compound	symmetry	case	method	result	expt.
ZrTiO4	Cmmm	-	PET-OMAD-S+D3(BJ) (machine-learned potential)	volume per atom 11.3 Å3/atom	-
MgZnO2	P-6m2	+0.8% uniaxial strain along [0001]	r²SCAN	volume per atom 11.2 Å3/atom	-
2H-WTe2	P63/mmc	-	HSE06@PBE	calculated band gap 1.18 eV	WTe2 (Pmn21): band gap = 0.07 eV (nanostructure, 1 layer, micro-focus laser ARPES at 30-40 K)
monoclinic Ga$_8$As$_5$Sb$_3$	Cm	+0.5% uniaxial strain along [001]	GGA-PBE	a-axis length 13.89 Å; lattice constant b 4.190 Å; cell length c 14.59 Å; density 5.153 g/cm3; average distance from each atom to its closest neighbor 2.526 Å; shortest center-to-vertex distance in the As coordination polyhedron 2.472 Å	-
trigonal InGa$_3$Se$_3$S	P3m1	-	PET-OMAD-S+D3(BJ) (machine-learned potential)	C44 14.25 GPa; ν (Hill average) 0.264	-
Nb2MoRu9	P4/mmm	-4.5% biaxial strain in the (110) plane	LDA	calculated band gap 0.00 eV	-
hexagonal NdIr$_3$B$_2$	P6/mmm	-	GGA-PBE	density of states within about 0.2 eV of the Fermi energy 2.019 states/eV per atom; DOS spin polarization near E$_F$ 92.12 %; largest local magnetic moment (spin contribution) 3.302 Bohr magnetons	-
monoclinic ScInO$_2$Se	P2/m	-	MACE-MPA-0 (machine-learned potential)	formation energy per atom -1.83 eV atom⁻¹	-